Simulation summary

Q: What does EV93 give for Sr₂Bi₂O₂S₃ [C2/m]?
A: The theoretical E_g (direct) is 1.961 eV.

Q: What does r2SCAN give for Cd₂Zn₃STe₄ [R3m] (sheared by +2.25% between the [11̄00] and [112̄0] axes)?
A: The theoretical E_g (direct) is 0.543 eV.

Task: estimate the B1WC result for Pb₂HgZnSe₄ [Pm].
Answer: theoretical E_g (direct) 2.092 eV

Task: estimate the HSE06 result for Ga6PAs5 [C2].
Answer: theoretical E_g (direct) 1.496 eV and harmonic mean of the directional hole effective masses 0.149 m_e

Q: What does HSE06 give for Ca₂ScAsO₆ [Fm3̄m]?
A: The theoretical E_g (direct) is 5.779 eV.

Task: estimate the N12-SX result for C₁₃H₆Cl₂N₃O₂ [P2₁/c] ((001) biaxial strain, ε = -4.5%).
Answer: theoretical E_g (direct) 1.242 eV

Q: What does LAK give for BaHfAs₂O₈ [C2/m]?
A: The theoretical E_g (direct) is 4.936 eV.

Task: estimate the r2SCAN+D3(BJ) result for Hf₃S₅Se [Cm] (sheared by +0.75% between the [010] and [100] axes).
Answer: theoretical E_g (direct) 1.382 eV
When unstrained Hf3S5Se (alloy, P-3m1) is measured, the band gap is 1.73 eV (300 K, optical absorption edge).

Task: estimate the GW (G0W0@HSE06) result for KSbI₄ [C2/m] ((100) biaxial strain, ε = +0.75%).
Answer: theoretical E_g (direct) 2.941 eV

Task: estimate the HSE06 result for Cu₄Sc₄Se₇S [Imm2].
Answer: theoretical E_g (direct) 2.443 eV

Q: What does GW (G0W0@r2SCAN) give for ScPS₂Se₂ [P1]?
A: The theoretical E_g (direct) is 2.195 eV.

Task: estimate the HSE06+D3 result for AsS₂ [C2/m] (+2% uniaxial deformation along [010], cell otherwise fixed).
Answer: theoretical E_g (direct) 2.245 eV, harmonic mean of the directional hole effective masses 0.395 m_e, strain energy per atom 2.524 meV atom⁻¹ and uniaxial stress (tension positive) 1.759 GPa

Q: What does HSE06 give for Li2ZnTi3O8 [P213] (-1.6% biaxial strain in the (001) plane)?
A: The theoretical E_g (direct) is 4.925 eV.

Task: estimate the GLLB-SC result for In₅AlP₆ [Pm] ((010) biaxial strain, ε = +0.75%).
Answer: theoretical E_g (direct) 1.718 eV

Task: estimate the LDA+U result for TiP₂O₆F₂ [P3̄].
Answer: theoretical E_g (direct) 3.259 eV

Q: What does TPSS give for NaNCO [Cmcm] (lattice fixed to that of AgNCO)?
A: The theoretical E_g (direct) is 5.195 eV.

Q: What does HSE06+D3 give for xenon (Xe) [P6₃/mmc] (at 8 gigapascals)?
A: The theoretical E_g (direct) is 7.975 eV.
Experimentally, Xe (solid, Fm-3m) at ambient pressure has a band gap of 9.3 eV (55 K).

Q: What does rev-vdW-DF2 give for BSe [R-3m] (at 1 GPa)?
A: The theoretical E_g (direct) is 2.866 eV.

Task: estimate the HSE06+D3 result for CCl3F3Si [C2/m] (at 2 GPa).
Answer: theoretical E_g (direct) 7.792 eV

Q: What does HSE06+D3 give for AlGa₃Te₃Se [Cm] ((001) biaxial strain, ε = -0.5%)?
A: The theoretical E_g (direct) is 1.611 eV, the strain energy per atom is 0.478 meV atom⁻¹ and the mean biaxial stress (tension positive) is -0.487 GPa.

Q: What does GW (G0W0@r2SCAN) give for a sheet of WMoS3Se?
A: The theoretical E_g (direct) is 2.622 eV.

Q: What does vdW-DF2 give for orthorhombic tin monoselenide [Pnma]?
A: The theoretical E_g (direct) is 1.125 eV.
Experiment gives it a smallest direct gap of 1.3 eV.

Q: What does SCAN0 give for Ba6SnO8 [Fm-3m] (+3% biaxial strain in the (001) plane, other dimensions held)?
A: The theoretical E_g (direct) is 3.575 eV.

Q: What does HSE06+D3(BJ) give for C₂₂H₁₈O₂ [P1̄] (at 2 gigapascals) (remark: doubtful: the cell isn't fully relaxed)?
A: The theoretical E_g (direct) is 3.146 eV and the harmonic mean of the directional hole effective masses is 3.500 m_e.

Q: What does PBE0-1/3 give for CdAl₄P₄Se [R3m]?
A: The theoretical E_g (direct) is 4.388 eV.

Task: estimate the HSE06 result for BaSrLaTaO6 [Cm].
Answer: theoretical E_g (direct) 5.370 eV and median optical excitation energy 10.18 eV

Task: estimate the PBEsol result for AuGaCl4 [I-4].
Answer: theoretical E_g (direct) 2.155 eV

Task: estimate the HSE06 result for LiLuCl₄ [I4₁/a] (ε_biax = +2.4% in the (100) plane, all other strains zero).
Answer: theoretical E_g (direct) 6.301 eV

Task: estimate the PBEsol result for HgZn₄S₂Se₃ [R3m] ((101̄0) biaxial strain, ε = -2.4%).
Answer: theoretical E_g (direct) 0.751 eV

Q: What does LDA give for NaPbLaBr₆ [P3]?
A: The theoretical E_g (direct) is 3.040 eV.

Task: estimate the HSE06 result for BeCu₂SnTe₄ [I4̄].
Answer: theoretical E_g (direct) 0.962 eV

Task: estimate the r2SCAN+rVV10 result for C12H12CrO6 [R3] (at 1 GPa).
Answer: theoretical E_g (direct) 3.595 eV